First-principles data

1. Mg2SiO4 in P-3m1, Ni substituting for Si, 1 in 6: HSE (remark: doubtful: the run may have ended in a false, metastable or unconverged electronic or spin state) calculated widest gap near the Fermi level 3.354 eV, calculated gap between filled and empty levels 1.247 eV, net spin moment of the cell 2 μB, largest spin moment on one atom 1.555 μB [expt.: undoped Mg2SiO4 (forsterite, Pnma): band gap = 8.7 eV (300 K, normal-incidence specular reflectance)]
2. Mg14CoGe13O42 in R3: HSE (remark: doubtful) calculated widest gap near the Fermi level 3.023 eV
3. AgC₄NH₃I in P1̄, No. 2, Ga_{C} (site 3 of 4), site fraction 1/16: LDA calculated widest gap near the Fermi level 1.304 eV, calculated gap between filled and empty levels 0.052 eV [expt.: undoped AgC4NH3I (P-1): optical gap = 2.92 eV (powder, diffuse reflectance)]
4. ZnCd₂MgSe₄ in Pm, No. 6, neutral Hᵢ, 32-atom host supercell: BEEF-vdW calculated widest gap near the Fermi level 0.849 eV, calculated gap between filled and empty levels 0.000 eV